How well do first-principles methods describe Ca2N (R-3m)?

Lattice constant c
- lab: 19.1 Å (powder diffraction)
- lab: 18.972 Å (298 K, diffraction)
- calculated, r2SCANh: 19.34 Å
- calculated, DFT-PBE: 19.25 Å
- calculated, SCAN: 19.22 Å
- calculated, DFT (LDA): 18.77 Å
- calculated, PBE0: 19.36 Å
- calculated, vdW-DF3-opt2: 18.94 Å
- calculated, DFT-PBEsol: 19.05 Å
- calculated, r2SCAN+rVV10: 19.21 Å
- calculated, vdW-DF-cx: 19.01 Å
- calculated, revTPSS: 19.2 Å
- calculated, HSEsol: 19.2 Å
- calculated, DFT (r2SCAN): 19.3 Å
- calculated, r2SCAN0: 19.39 Å
- calculated, rVV10: 19 Å

Lattice constant a
- lab: 3.627 Å (298 K, diffraction)
- lab: 3.624 Å (powder diffraction)
- lab: 3.62 Å
- calculated, revTPSS: 3.599 Å
- calculated, DFT (r2SCAN): 3.601 Å
- calculated, vdW-DF3-opt2: 3.565 Å
- calculated, DFT (LDA): 3.507 Å
- calculated, DFT-PBEsol: 3.557 Å
- calculated, rVV10: 3.603 Å
- calculated, OFR2: 3.571 Å
- calculated, SCAN: 3.583 Å
- calculated, PBE+D3(BJ): 3.567 Å
- calculated, AM05: 3.563 Å
- calculated, DFT-PBE: 3.609 Å
- calculated, PBE+D3: 3.562 Å
- calculated, RPBE: 3.649 Å
- calculated, PBE0: 3.598 Å